DFT results

Hg7STe6 in I-4m2, Hg-site Sb (Sb_Hg) (site 4 of 4), 1 in 14 by DFT (LDA) (remark: doubtful) => substitution energy E_sub 1.62 eV
(11-20) La2FeSnO6 surface in R-3, 5.8 Å film by PBEsol+DMFT (remark: not the ground state) => largest screened d-shell local moment in the paramagnetic phase 4.609 μ_B, largest instantaneous d-electron local moment 4.651 μ_B
CoAgCu4 in P4mm by r2SCAN+rVV10 => V/N 12.2 Å^3/atom
Zr4ZnGaC2 in P-6m2 by DFT-PBEsol => minimum optical phonon frequency ω_min at the Γ point (imaginary modes negative) 51.09 cm^-1
Co2Ir3Al5 in C2/m by DFT-r2SCAN => V/N 12.7 Å^3/atom
NbGeTe4, neutral missing Te atom (v_Te) (next to 2 Nb and 3 Te) in a sheet, 36-atom cell by DFT-r2SCAN (remark: doubtful: the cells may differ in a second way, such as a distortion that only some of them made, so their differences needn't come from the stated change) => workfunction 4.20 eV
alpha-cobalt metal in P6_3/mmc by DFT-PBEsol => V/N 10.3 Å^3/atom; vs observed: volume = 11.08 Å³/atom (diffraction)
AcPtI, neutral missing Pt atom (v_Pt) in a sheet, 24-atom cell by DFT-HSE06 => electron affinity 4.24 eV
FrRb3Se2 in P-4m2, neutral missing Rb atom (v_Rb) (site 3 of 3), 24-atom cell, from the pure elements by DFT-r2SCAN => formation energy 2.84 eV
V3PdN in R-3m by HSE12s => electronic density of states near the Fermi level (within about 0.4 eV) 0.664 states/eV per atom
Co3CuO in Pm-3m by PBEsol+SOC => electronic density of states near the Fermi level (within about 0.4 eV) 1.072 states/eV per atom, largest local magnetic moment (spin contribution) 1.268 μ_B, maximum on-site orbital magnetic moment (absolute value) 0.106 μ_B
CdZn3Se2Te2 in Amm2, neutral Zn vacancy (site 2 of 2), 32-atom cell by DFT-PBEsol => calculated largest spacing between adjacent energy levels near the Fermi level 0.756 eV, calculated occupied-unoccupied gap 0.000 eV
Ga2BiSbO8 in Cmmm, neutral missing Ga atom (v_Ga), 48-atom cell, from the pure elements by DFT-HSE06 (remark: doubtful: it includes the strain energy of another functional's geometry) => formation energy 11.41 eV
La2Zn4Al3Si in P-4m2, neutral Si-on-Zn antisite defect (Si_Zn) (site 2 of 3), 40-atom cell by DFT-HSE06 => electronic density of states near the Fermi level (within about 0.4 eV) 0.220 states/eV per atom
Ta3CuPd in Fmm2 by DFT-r2SCAN => calculated electronic band gap 0.00 eV
YRuO4 in P21/c by SevenNet-l3i5 (machine-learned potential) (remark: without LO-TO splitting) => top zone-centre optical mode 678 cm^-1
(110) TiNb2CN2 surface in I4/mmm, 8.7 Å film by DFT-HSE06 => workfunction 2.98 eV
BaCu2O2 in I4_1/amd, Cu-site Ni (Ni_Cu), 1 in 12 by vdW-DF => substitution energy E_sub 0.60 eV
Ga4Al2PAs5 in Pm, neutral missing Al atom (v_Al) (site 1 of 2), 24-atom cell by DFT-PBEsol => calculated largest spacing between adjacent energy levels near the Fermi level 0.548 eV, calculated occupied-unoccupied gap 0.000 eV
Pt2Si3 in P63/mmc, Au substituting for Pt, 1 in 16 by DFT-HSE06 => electronic density of states near the Fermi level (within about 0.4 eV) 0.227 states/eV per atom
NbO2I in Pnma by rev-vdW-DF2 => calculated electronic band gap 0.71 eV
NbSe2 in P63/mmc, Sn substituting for Nb (site 2 of 2), 1 in 12 by rev-vdW-DF2 => a 3.489 Å, c 25.00 Å, mean dopant–neighbour distance over the 6 closest atoms 2.798 Å, relative change in mean atomic volume 2.495 %
dicopper tin trisulfide in Imm2 by DFT-PBEsol => V/N 19.5 Å^3/atom; vs observed: Cu2SnS3 (Cc): volume = 20.11 Å³/atom (diffraction)
(110) Zr3ZnN surface in Cmcm, 9.5 Å film by r2SCAN+rVV10 => surface energy σ 2.36 J/m²
Bi2In2Sb2Te9 in C2/m by HSE12s => calculated smallest direct gap 0.596 eV
Y2Pt3Pd3 in Pmmm, Pt-site Zn (Zn_Pt) (site 3 of 3), 1 in 12 by DFT-r2SCAN => substitution energy E_sub 0.03 eV
Rh7Sn in Fm-3m, Sn-site Si (Si_Sn), 1 in 4 by DFT-r2SCAN => substitution energy E_sub -0.70 eV
diyttrium trisulfide in Pnma by DFT-r2SCAN => formation energy -2.43 eV atom⁻¹; vs observed: Y2S3 (P21/m): formation enthalpy = -1180 kJ/mol, or -2.446 eV/atom (298 K)
(100) Ti5Si surface in Cmmm, 3.9 Å film by BEEF-vdW (remark: doubtful: it includes the strain energy of another functional's geometry) => surface energy σ 1.74 J/m²
MgLaNi2As2 in P-3m1 by DFT (LDA) => electronic density of states near the Fermi level (within about 0.2 eV) 0.513 states/eV per atom
Mg4PdAl in I422 by EAM (force field) => minimum optical phonon frequency ω_min at the Γ point (imaginary modes negative) 83.49 cm^-1
Ta5W4Zn in P4/mmm by SevenNet-l3i5 (machine-learned potential) => VRH shear modulus G 58.13 GPa, Young's modulus E in the Hill approximation 161.0 GPa, c11 290.4 GPa, c12 213.3 GPa, c13 204.5 GPa, c33 270.9 GPa